Calculated properties

## Li$_3$NbO$_4$ (Cmcm)
r²SCAN+rVV10 results
heat of formation: -2.6 eV/atom

## CuZn$_2$AlS$_4$ (I$\bar{4}$), temperature: 300, bands: hse06, carriers: holes, doping: 19
perturbation theory (r²SCAN) results
ε$_∞$ (AMSET input): 5.7

## LaYbInH$_2$ (I4mm)
r2SCAN meta-GGA results
heat of formation: -0.7 eV/atom

## Sn3SeS2 (P21/c)
r²SCAN, of the electrons alone, at long wavelengths results
optical index n: 3.446
birefringence δ: 0.194

## MnAs$_4$ (P2$_1$/c)
r²SCAN+rVV10 results
net magnetization: 0.0 Bohr magnetons per atom

## Co2AlGe2 (P-3m1), compare: mixture
DFT (PBE) results
electronic band gap at the PBE level: 0.00 eV

## ScMoC$_2$ (Cmcm)
r2SCAN meta-GGA results
current spin polarization P (majority minus minority): 0.0 %
lowest plasma frequency ω$_p$ along any direction: 1.89 eV
highest Drude plasma frequency along any direction: 2.57 eV
product of bulk resistivity and electron mean free path: 37.0 10⁻¹⁶ Ω m²
ρλ along the best axis: 27.9 10⁻¹⁶ Ω m²
resistivity × electron MFP, worst axis: 59.8 10⁻¹⁶ Ω m²

## NbMoTe4 (Cm)
rev-vdW-DF2 results
atomic volume: 26 Å3/atom

## YGeSbO$_6$ (P312)
a calculation of effective masses (r²SCAN on HSE06's structure, without spin-orbit coupling) results
smallest principal effective mass of holes: 2.79 m_e
hole effective mass in the heaviest direction: 6.87 m_e
energy separation between the highest and second-highest valence bands at the VBM k-point: 0.23 eV
minimum interband spacing to the next-higher band over near-edge electron states: 2.50 eV
minimum energy spacing between the highest and second-highest valence bands near the band edge: 0.00 eV

## YScMg$_2$ (Fm$\bar{3}$m)
r2SCAN meta-GGA results
density: 2.98 g/cm^3
energy relative to the most stable decomposition products: 12 meV per atom
cohesive energy E$_c$: 2.96 eV/atom
N(E$_F$): 1.12 per eV per atom

## full-Heusler Cu$_2$MnIn
r2SCAN meta-GGA results
density: 8.39 g/cm^3
cohesive energy E$_c$: 3.41 eV/atom
N(E$_F$): 0.34 per eV per atom
experimental value: density 8.24 g/cm³ (Heusler)

## Hg2SeO2F2 (P2/c)
HSE06 hybrid DFT results
calculated minimum direct energy gap: 4.46 eV

## Mg$_2$NCl (R$\bar{3}$m)
r2SCAN meta-GGA results
atomic volume: 14 Å3/atom

## LiPd (P$\bar{6}$m2)
r2SCAN meta-GGA results
atomic volume: 14 Å3/atom
experimental value: volume 13.85 Å³/atom (diffraction)

## Ca$_2$Nb$_2$O$_7$ (Cc)
r2SCAN meta-GGA results
atomic volume: 13 Å3/atom
experimental value: Ca2Nb2O7 (Pna21): volume 12.73 Å³/atom (293 K, diffraction)

## Ca$_2$AsCl (R$\bar{3}$m)
r²SCAN+rVV10 results
calculated E$_{gap}$: 1.6 eV

## TiGeO$_3$ (R$\bar{3}$)
r²SCAN with independent particles and HSE06's gap, where absorption reaches 1 per μm results
remark: by direct transitions alone, 0.49 eV above the indirect gap
absorption onset (α = 1 μm⁻¹): 2.56 eV

## Li2InGaO4 (Pc)
the Bethe-Salpeter equation (on r²SCAN's bands) results
E$_b$^BSE (lowest singlet exciton): 0.442 eV
E(first bright exciton) − E(S$_1$): 0.000 meV
exciton singlet–triplet splitting: 73.1 meV

## Sr$_2$NBr (R$\bar{3}$m)
r²SCAN with independent particles and HSE06's gap, where absorption reaches 1 per μm results
remark: by direct transitions alone, 0.07 eV above the indirect gap
absorption onset (α = 1 μm⁻¹): 2.96 eV

## FeO (C2/c)
PBE0 results
net magnetization: 0.0 Bohr magnetons per atom

## Cs$_4$PtH$_4$ (I4/mmm)
r²SCAN+rVV10 results
atomic volume: 28 Å3/atom

## CaCoGe$_2$ (Cmcm)
DFT (PBEsol) results
electron-phonon-coupling-weighted log-average phonon energy: 11.4 meV
λ$_L$ (clean limit): 57 nm
clean-limit coherence length: 161 nm
relative width of the superconducting gap distribution on the Fermi surface: 61 %
electron–phonon coupling constant times mean square phonon energy: 153 meV²

## SbI$_3$ (P6$_3$/mmc)
HSE06 hybrid DFT results
calculated E$_{gap}$: 2.3 eV
experimental value: SbI3 (R-3): band gap 2.3 eV

## Rb$_3$AuPb$_4$ (Imm2)
r²SCAN with spin-orbit coupling results
Rashba parameter at the VBM (r2SCAN): 1.26 eV Å
r2SCAN VBM valley splitting: 0.000 meV